Computed values

formula & space group & system & method & remark & result & measured \\
\hline
3R-YCuO2 & - & +1% uniaxial strain along [0001], other dimensions held & PBEsol & - & energy relative to the unstrained cell 1.222 meV/atom; uniaxial stress, positive in tension 2.831 GPa & - \\
Cu3Al4 & C2/m & - & PBEsol & - & density of states within about 0.2 eV of the Fermi level 0.295 states/eV per atom & - \\
ZrTiS3Se & P3m1 & +1.8% shear strain between [1-100] and [0001] & vdW-DF-C09 & - & energy relative to the unstrained cell 0.392 meV/atom; shear stress 0.351 GPa & - \\
AuAg3In4 & P3m1 & - & PBEsol & - & formation energy 0.01 eV/atom & - \\
Pb3P2O8 & C2 & - & PBE & - & formation energy -1.85 eV/atom & Pb3P2O8 (C2/c): formation enthalpy = -620.3 kcal/mol (single crystal, 298 K) \\
ScIn2GaO6 & R3 & - & GW (G₀W₀@PBE) & - & computed smallest direct gap 4.229 eV & - \\
CsFeS2 & Immm & -1.5% biaxial strain in the (001) plane & PBE & - & largest spin moment on one atom 2.726 μB; energy relative to the unstrained cell 1.718 meV/atom; mean in-plane stress, positive in tension -0.659 GPa & - \\
Al3PAs2 & Imm2 & - & r2SCAN & - & formation energy -0.67 eV/atom & - \\
TlRbPb2I6 & P4/mmm & - & PBE & - & computed band gap 1.39 eV & - \\
ZrTiN2 & R-3m & - & rSCAN & doubtful: it includes the strain energy of another functional's geometry & energy relative to the P2/m structure -6.28 meV/atom & - \\
wurtzite MgTe & P63mc & +1.5% biaxial strain in the (10-10) plane & HSE06@PBE & - & computed band gap 2.97 eV & unstrained MgTe (β, wurtzite, P63mc): band gap = 3.49 eV (direct) \\
stishovite (SiO2) & - & +2.25% shear strain between [001] and [110] & BKS (force field) & - & energy relative to the unstrained cell 3.317 meV/atom; shear stress 6.198 GPa & - \\
SiGe7 & P3m1 & -4.5% uniaxial strain along [0001] & GFN1-xTB (tight binding) & - & energy relative to the unstrained cell 17.72 meV/atom; uniaxial stress, positive in tension -5.054 GPa & - \\
Ti2SSe3 & - & 2D form, on the lattice of Sn2SSe3 & LDA & - & ionization energy 6.21 eV & - \\
Ni2AuSn & Cmcm & +1.2% biaxial strain in the (001) plane & PET-MAD-S 1.6 (machine-learned potential) & - & energy relative to the unstrained cell 2.478 meV/atom; mean in-plane stress, positive in tension 2.212 GPa & - \\
Al4SbP3 & P-43m & +1% uniaxial strain along [001] & HSE06@PBE & - & computed smallest direct gap 1.204 eV & - \\
K5CuSe3 & P-62m & - & revPBE+D3(BJ) & - & volume 33.6 Å³/atom & - \\
Sr2F3Cl & R3m & - & PBE & - & computed band gap 5.85 eV & - \\
GePH6F & - & 2D form & TPSS & - & hole mass (harmonic mean over directions) 3.517 m_e & - \\
La2LuAl3O9 & Cmmm & at 1.5 GPa & r2SCAN & - & lattice constant a 5.287 Å; lattice constant b 15.83 Å; lattice constant c 3.733 Å; density 7.205 g/cm³; mean distance to the nearest neighbour 2.010 Å; shortest distance from Al to its first shell of neighbours 1.856 Å & - \\
marcasite-type FeSe2 & - & - & PBEsol & - & volume 15.9 Å³/atom & volume = 16.48 Å³/atom (50 K, diffraction) \\
MoTe2 & - & 2D form, +1.2% biaxial strain in its plane & r2SCAN & - & energy relative to the unstrained cell 3.382 meV/atom; mean in-plane stress, positive in tension 1.252 N/m & - \\
Hf4Ni3P8 & P-4m2 & - & SevenNet-l3i5 (machine-learned potential) & - & formation energy -0.92 eV/atom & - \\
SnZnTe2 & - & 2D form, +3% biaxial strain in its plane & PBE & - & hole mass (harmonic mean over directions) 0.738 m_e; energy relative to the unstrained cell 12.96 meV/atom; mean in-plane stress, positive in tension 1.612 N/m & - \\
AlGa5Se6 & - & sheet & r2SCAN & doubtful & ionization energy 6.03 eV & - \\
LiMnPO4 & P-421m & - & revPBE & not the ground state & volume 13.5 Å³/atom & LiMnPO4 (Pnma): volume = 10.81 Å³/atom (diffraction) \\
In2Ga2Al3Sb7 & I-4m2 & - & PBEsol & - & mean electron effective mass 0.03 m_e & - \\
CsCl-type TaMo & - & +1.5% biaxial strain in the (111) plane & EAM (force field) & - & volume 17.0 Å³/atom & - \\
HfV2H4 & I41/a & +1% biaxial strain in the (100) plane & MACE-MPA-0 (machine-learned potential) & - & volume 8.3 Å³/atom & - \\
ZrC & P63/mmc & - & RPBE & - & volume 13.2 Å³/atom & ZrC (Fm-3m): volume = 12.98 Å³/atom (298 K, diffraction) \\
B3 AgBr & - & - & r2SCAN+D3(BJ)+SOC & - & bulk modulus 35 GPa & AgBr (rock salt, Fm-3m): bulk modulus = 40.6 GPa (298 K, adiabatic, ultrasonic pulse) \\
ThRu2Sn2 & I4/mmm & on the lattice of ThRu2Ge2 & MS2 & - & density of states within about 0.2 eV of the Fermi level 0.426 states/eV per atom & - \\